Simulation summary

- Cu2Al3 (P-3m1), +2.4% shear strain between [11-20] and [0001]: DFT-HSE06 calculated E_gap 0.0 eV
- HfZrBr5Cl (Cm): r²SCAN+D3(BJ) highest Γ-point phonon frequency of the simulation cell 303.5 cm^-1, ΔE_mix vs. Amm2 Zr2Br5Cl and Amm2 Hf2Br5Cl -3.793 meV atom⁻¹
- Lu2ZrN3 (P-3m1), constrained to the Y2ZrN3 lattice: DFT-r2SCAN ρ × λ parallel to the c axis 41.06 10⁻¹⁶ Ω m²
- antimony(III) fluoride (Ama2), under 0.5 GPa: r²SCAN+D3(BJ) volume 15 A^3/atom; vs experiment: SbF3 (Ama2) at ambient pressure: volume = 16.76 Å³/atom (diffraction)